First-principles data

crystal, symmetry, system, method, remark, result, experiment
Mg₃In₂Pb₃, "Immm, #71", -, SG4, -, D(E) averaged from about 0.2 eV below to about 0.2 eV above E_F 0.407 states/eV per atom, -
Sr₂IrPtSi₂, "P-4m2, #115", -, r2SCAN meta-GGA, -, D(E) averaged from about 0.2 eV below to about 0.2 eV above E_F 0.298 states/eV per atom, -
AuPd₂CuSn₂, "P3m1, #156", -0.5% [1-100] uniaxial strain, DFT (PBEsol), -, "D(E) averaged from about 0.2 eV below to about 0.2 eV above E_F 0.320 states/eV per atom; strain energy per atom 0.100 meV atom⁻¹; σ (uniaxial, tension positive) -0.324 GPa", -
CSi₄, "Imm2, #44", "biaxially strained by +4.5% in the (001) plane, cell otherwise fixed", DFT (PBEsol), "doubtful: the k-mesh, or the interpolation on it, may be too coarse", D(E) averaged from about 0.2 eV below to about 0.2 eV above E_F 0.047 states/eV per atom, -
NbGeO₄, "I-4, #82", -, HSE06 hybrid DFT, -, D(E) averaged from about 0.2 eV below to about 0.2 eV above E_F 0.388 states/eV per atom, -
Ir₇Ga, "Fm-3m, #225", -, r2SCAN meta-GGA, doubtful, D(E) averaged from about 0.2 eV below to about 0.2 eV above E_F 0.726 states/eV per atom, -
Co₂Ni₂GeSi, "P4mm, #99", at the lattice parameters of Pt₂Ni₂GeSi, DFT (PBEsol), -, D(E) averaged from about 0.2 eV below to about 0.2 eV above E_F 1.361 states/eV per atom; spin polarization P close to the Fermi level -71.41 %; G_VRH 39.11 GPa; Hill-averaged Young's modulus 103.5 GPa; elastic stiffness c11 125.4 GPa; elastic stiffness c12 80.33 GPa, -
Heusler TiPd₂Al, -, -, r2SCAN meta-GGA, -, D(E) averaged from about 0.2 eV below to about 0.2 eV above E_F 0.796 states/eV per atom; ⟨v_F⟩ 3.252 10⁵ m/s, -
trimanganese silicide, "Pm-3n, #223", -, HSE06 hybrid DFT, doubtful, D(E) averaged from about 0.2 eV below to about 0.2 eV above E_F 0.398 states/eV per atom; G_VRH 62.87 GPa; Hill-averaged Young's modulus 143.1 GPa; elastic stiffness c11 189.2 GPa; elastic stiffness c12 4.23 GPa; elastic stiffness c44 48.34 GPa, -
NiAl₇, "I4/mmm, #139", -, optB86b-vdW, doubtful, D(E) averaged from about 0.2 eV below to about 0.2 eV above E_F 0.327 states/eV per atom, -
Nb₈Pt, "Fmmm, #69", -, r2SCAN+SOC, -, D(E) averaged from about 0.2 eV below to about 0.2 eV above E_F 0.766 states/eV per atom, -
IrNi₆Au, "P4/mmm, #123", -, r2SCAN meta-GGA, -, D(E) averaged from about 0.2 eV below to about 0.2 eV above E_F 1.066 states/eV per atom; spin polarization P close to the Fermi level -65.34 %; maximum spin magnetic moment on a single atom 0.934 μB, -
PrRhSi, "P4/nmm, #129", at the lattice parameters of PrCoSi, HISS, -, D(E) averaged from about 0.2 eV below to about 0.2 eV above E_F 0.502 states/eV per atom; spin polarization P close to the Fermi level 70.70 %; maximum spin magnetic moment on a single atom 2.079 μB, -
MgC12, -, sheet, DFT-LDA, -, D(E) averaged from about 0.2 eV below to about 0.2 eV above E_F 0.140 states/eV per atom, -
CoGeO3, Cmcm, on the lattice of MnGeO3, vdW-DF-cx, -, D(E) averaged from about 0.2 eV below to about 0.2 eV above E_F 0.512 states/eV per atom; spin polarization P close to the Fermi level -99.98 %; maximum spin magnetic moment on a single atom 2.549 μB, "unstrained CoGeO3 (C2/c): ordered moment 2.86 μB (single crystal, for Co, 3 K, single-crystal neutron diffraction)"
Mo₃W₅, "Im-3m, #229", at the lattice parameters of Nb₃W₅, AM05, -, D(E) averaged from about 0.2 eV below to about 0.2 eV above E_F 0.546 states/eV per atom, -
CoCu3Al6, P3m1, -1.5% uniaxial strain along [1-100], DFT (PBEsol), -, "D(E) averaged from about 0.2 eV below to about 0.2 eV above E_F 0.193 states/eV per atom; strain energy per atom 2.022 meV atom⁻¹; σ (uniaxial, tension positive) -2.984 GPa", -
Ta3Pt3Cu4, P3m1, on the lattice of Ta3Co3Cu4, DFT-LDA, -, D(E) averaged from about 0.2 eV below to about 0.2 eV above E_F 0.557 states/eV per atom, -
Eu2Pt6Si, C2/m, -, HISS, -, D(E) averaged from about 0.2 eV below to about 0.2 eV above E_F 0.281 states/eV per atom; spin polarization P close to the Fermi level 22.02 %; maximum spin magnetic moment on a single atom 6.884 μB, -
LaPt₂Zn₃, "P6/mmm, #191", -, r2SCAN meta-GGA, doubtful, D(E) averaged from about 0.2 eV below to about 0.2 eV above E_F 0.393 states/eV per atom, -
Ge2HgS2Te, P-3m1, -, SCAN, -, D(E) averaged from about 0.2 eV below to about 0.2 eV above E_F 0.160 states/eV per atom, -
MgAg₂Cd, "P4/mmm, #123", -, HSE06 hybrid DFT, -, D(E) averaged from about 0.2 eV below to about 0.2 eV above E_F 0.264 states/eV per atom, -
Nb₅P, "Cmmm, #65", -, BEEF-vdW, -, D(E) averaged from about 0.2 eV below to about 0.2 eV above E_F 0.727 states/eV per atom, -
ZrW2VC4, C2/m, -, r2SCAN meta-GGA, -, D(E) averaged from about 0.2 eV below to about 0.2 eV above E_F 0.375 states/eV per atom, -